Within PET-OMAD-S (machine-learned potential), TiNbRu2 (space group Pmma) (+2% biaxial strain in the (001) plane, other dimensions held) is found to have a total energy per atom referenced to zero strain of 17.04 meV per atom and a mean biaxial stress (tension positive) of 8.811 GPa.
Within LAK, rhombohedral TaWC2 (space group R-3m, rhombohedral) is found to have a calculated electronic band gap of 0.00 eV.
Within PBEsol, monoclinic MoW3Si8 (space group C2/m, monoclinic) ((010) plane strained biaxially by -1.5%) is found to have a density of states within about 0.4 eV of the Fermi energy of 0.111 states/eV per atom, a total energy per atom referenced to zero strain of 11.87 meV per atom and a mean biaxial stress (tension positive) of -9.725 GPa.
zirconium nickel tin half-Heusler ((001) plane strained biaxially by -2%) was studied in PET-MAD-S 1.6 (machine-learned potential) (remark: without LO-TO splitting), where its highest optical phonon frequency at Γ equals 235 1/cm.
Within PBE0, CuPt-ordered In2PAs (space group R3m) (+1% uniaxial strain along [0001], other dimensions held) is found to have a calculated electronic band gap of 1.16 eV.
rhombohedral MgSnN2 (magnesium tin nitride) (space group R3m, rhombohedral) was studied in PBEsol, where its lowest optical phonon frequency at Γ (imaginary shown as negative) equals 118.7 1/cm.
orthorhombic NiSi (nickel monosilicide) (space group Pmmn, orthorhombic) was studied in r²SCAN, where its density of states within about 0.2 eV of the Fermi energy equals 0.271 states/eV per atom and its average Fermi velocity equals 6.050 10⁵ m/s.
Within vdW-DF-cx, monoclinic Cu8Cs3Se6 (space group C2/m, monoclinic) (biaxially strained by +1% in the (001) plane, cell otherwise fixed) is found to have a calculated electronic band gap of 0.00 eV.
monoclinic Ni2PtCoSi4 (space group Pm, monoclinic) ((001) plane strained biaxially by +1%) was studied in SevenNet-l3i5 (machine-learned potential), where its total energy per atom referenced to zero strain equals 1.470 meV per atom and its mean biaxial stress (tension positive) equals 1.829 GPa.
SrCaTi2O6 (space group Cmcm) (-1% biaxial strain in the (001) plane) was studied in CHGNet 0.3.0+D3(BJ) (machine-learned potential), where its total energy per atom referenced to zero strain equals 2.033 meV per atom and its mean biaxial stress (tension positive) equals -2.894 GPa.
Within LDA, tetragonal Co2La2O3Se2 (space group I4/mmm, tetragonal) (spin-unpolarized) is found to have a V/N of 14.7 Å3/atom. In the lab, Co2La2O3Se2 (I4/mmm) shows a volume of 16.95 Å³/atom (diffraction).
monoclinic AlB4P5 (space group Cm, monoclinic) was studied in PBE+D3(BJ), where its calculated electronic band gap equals 0.53 eV.
Within PBEsol, monoclinic NiCoZr2Si4 (space group Pm, monoclinic) is found to have a shortest Ni–X distance (X in the first shell) of 2.282 Å and a first-shell Ni bond distance (max.) of 2.608 Å.
Within PBE, monoclinic HfZrO4 (HZO) (space group P21/m, monoclinic) (+3.38% [001]/[010] shear strain) is found to have a total energy per atom referenced to zero strain of 2.313 meV per atom and a shear stress component of 1.903 GPa.
Within PBEsol, monoclinic Sn3SiSe8 (space group C2/m, monoclinic) is found to have a V/N of 24.4 Å3/atom.
Within PBE+U, orthorhombic BiNi2Li2O6 (space group C2221, orthorhombic) is found to have a cell parameter a of 5.365 Å, a lattice constant b of 9.166 Å and a cell parameter along the c axis of 10.15 Å.
Within PBEsol, tetragonal NbTaMnO6 (space group P42nm, tetragonal) is found to have a formation energy per atom of -2.55 eV per atom.
Within PBEsol, Zr3SiO4 (space group Imm2) is found to have a D_calc of 6.114 g/cm^3, a nearest-neighbor distance averaged over all atoms of 2.218 Å, a cell parameter a of 2.970 Å, a lattice constant b of 12.44 Å, a cell parameter along the c axis of 5.375 Å and a mean distance between the Zr site and its first-shell neighbors of 2.225 Å.
Within WC, orthorhombic TiSiO4 (titanium orthosilicate) (space group Pmc21, orthorhombic) is found to have a calculated electronic band gap of 3.60 eV.
monoclinic MgC2 (magnesium acetylide) (space group C2/c, monoclinic) was studied in PBEsol, where its mean Mg-site bond distance (CN = 10) equals 2.551 Å.
Within PBE0@PBE, tetragonal Pb2RbI5 (space group I4/mcm, tetragonal) (at 6 GPa) is found to have a calculated lowest direct bandgap of 2.812 eV.
Within WC, PbTiO3 (space group R3m) is found to have a me* of 1.34 m₀.
Within PBEsol, tetragonal NbFePb2O6 (space group P4/mmm, tetragonal) ((001) plane strained biaxially by +1.6%) is found to have a calculated electronic band gap of 0.00 eV. Measurements on unstrained PbFe0.5Nb0.5O3 (perovskite, Cm) find a band gap of 2.55 eV (powder, UV-Vis spectroscopy).
Within r2SCAN+D3(BJ), trigonal BiCuAuAg (space group P3m1, trigonal) (remark: doubtful) is found to have an average Fermi velocity of 9.258 10⁵ m/s.